First-principles data

DFT (LDA) predicts that IrCo (#166) (uniaxially strained by +1.6% along [11-20]) (remark: not the ground state) has a total magnetic moment per atom of 0.7 Bohr magnetons per atom.

GFN1-xTB (tight binding) gives SnSi5C6 (#156) ((0001) in-plane biaxial strain of -3%) a hole effective mass m_h* harmonically averaged over directions of 1.273 mₑ.

DFT (PBE) predicts that a 2D sheet of MoReS4 has a WF of 4.5 eV.

DFT (PBE) gives Mo4Te3 (#166) ((0001) in-plane biaxial strain of +0.8%) an ε_zz (z normal to the (0001) plane) of -0.337 %.

DFT (LDA) predicts that HfO2 (#137) has a calculated direct gap E_g,dir of 4.559 eV. In experiments on HfO2 (monoclinic, P21/c), the smallest direct gap is 5.61 eV (powder, 300 K, diffuse reflectance).

GFN1-xTB (tight binding) gives CuPt-ordered Ga2PAs (R3m) a volume per atom of 23 Å³/atom.

DFT (PBE) predicts that Co21B6Sb2 (#225) has an a of 10.54 Å. Experiment gives it a = 10.594 Å (diffraction).

PW91 gives ZnCdAsCl (#187) (remark: without LO-TO splitting) a highest-frequency Γ mode without LO–TO splitting of 226 cm-1.

PET-MAD-S 1.6 (machine-learned potential) predicts that TiNbAl6 (P4/mmm) has a bulk modulus K of 110 GPa.

DFT (PBE) gives Mn4P (#221) (remark: not the ground state) a total magnetic moment per atom of 2.6 Bohr magnetons per atom.

CHGNet 0.3.0 (machine-learned potential) predicts that KNaPbN2 (#115) (+1.5% axial strain along [110] at fixed cross-section) has an elastic strain energy of 1.767 meV per atom and a uniaxial stress (tension positive) of 1.663 GPa.

PBE+D3 predicts that Mg2CdCaSe4 (Cm) has a calculated VBM–CBM gap of 1.9 eV.

rev-vdW-DF2 predicts that PbMgS2 (#8) has a mass density of 5.137 g/cm³, an average nearest-neighbour interatomic distance of 2.548 Å, an a of 11.92 Å, a b of 3.918 Å, a lattice parameter c of 4.093 Å and a lattice parameter β (conventional cell) of 90.09 degrees.

HSE03 predicts that a 2D sheet of Hf3SnSSe7 has a calculated direct gap E_g,dir of 1.341 eV.

PET-OMat-S (machine-learned potential) predicts that LaSb2AlO6 (#146) (pressurized to 7.5 GPa) has a volume per atom of 13 Å³/atom.

MACE-MPA-0 (machine-learned potential) gives NaMoS3 (Pm-3m) (remark: without LO-TO splitting) a highest-frequency Γ mode without LO–TO splitting of 328 cm-1.

DFT (PBEsol) predicts that TiInN2 (#12) (uniaxially strained by +0.5% along [010]) has a near-Fermi-level density of states (DOS, window half-width ≈ 0.2 eV) of 0.417 states/eV per atom.

DFT (PBE) gives TiO2 (Pca21) (on the lattice of ZrO2) an average nearest-neighbour interatomic distance of 1.853 Å and an average of the 7 shortest interatomic distances from the Ti site of 2.160 Å.

DFT (LDA) predicts that NiAs-type CrTe (#194) (spins antiparallel between neighbouring (10-10) planes) (remark: doubtful: it includes the strain energy of another functional's geometry) has a total energy with respect to the ferromagnetically initialized calculation of 32.31 meV per Cr atom.

DFT (r2SCAN) predicts that LiMnO2 (#2) ((001) in-plane biaxial strain of -1.5%) has a largest on-site spin moment of 3.573 μB. Experimentally, unstrained LiMnO2 (Pmmn) has an ordered moment of 3.69 μB (for Mn, 11 K, neutron powder diffraction).

DFT (r2SCAN) gives LuTiGe (#129) (remark: doubtful: it includes the strain energy of another functional's geometry) a formation energy per atom of -0.8 eV/atom.

PET-OMAD-S (machine-learned potential) gives Co2PtPdSi2 (#115) (+4.5% axial strain along [001] at fixed cross-section) an elastic strain energy of 25.18 meV per atom and a uniaxial stress (tension positive) of 12.64 GPa.

DFT (LDA) predicts that Cu2ZnSnO4 (#164) (pressurized to 4 GPa) has a volume change of -3.210 %.

PBE+D3(BJ) predicts that PbF4 (#139) (at the lattice parameters of SnF4) has an average nearest-neighbour interatomic distance of 2.034 Å and an average of the 6 shortest interatomic distances from the Pb site of 2.050 Å.

PET-OMAD-S (machine-learned potential) gives Mg3Hg2ZnSe6 (#156) (remark: without LO-TO splitting) a highest-frequency Γ mode without LO–TO splitting of 302 cm-1.

rev-vdW-DF2 gives PbBr2 (#64) ((001) in-plane biaxial strain of +0.5%) (remark: without LO-TO splitting) a highest-frequency Γ mode without LO–TO splitting of 143 cm-1.

DFT (PBE) gives Hf2ZrTiN4 (#160) (+1.5% axial strain along [11-20] at fixed cross-section) a calculated VBM–CBM gap of 0.0 eV.

DFT (PBE) gives In4GaP2Sb3 (#160) (uniaxially strained by +2.4% along [0001]) a volume per atom of 31 Å³/atom.

PET-OMat-S (machine-learned potential) predicts that Sb2RuFeO6 (#146) has a C44 of 15.12 GPa, a Poisson's ratio (Voigt–Reuss–Hill average) of 0.362, a polycrystalline longitudinal sound velocity of 3.341 km/s, a polycrystalline shear wave velocity of 1.554 km/s and a θ_D from the mean sound velocity of 219.9 K.

SevenNet-0+D3(BJ) (machine-learned potential) gives MoCrS4 (#187) ((0001) in-plane biaxial strain of +1.2%) a volume per atom of 17 Å³/atom.

vdW-DF-C09 predicts that Pb2BiNbO6 (#123) (remark: doubtful: it includes the strain energy of another functional's geometry) has a formation energy per atom of -1.6 eV/atom.

PBEsol+D4 predicts that KNa2CuO2 (I4mm) has a C11 of 78.43 GPa, a C12 of 14.65 GPa, a C13 of 36.28 GPa, a C33 of 50.09 GPa and a C44 of -1.03 GPa.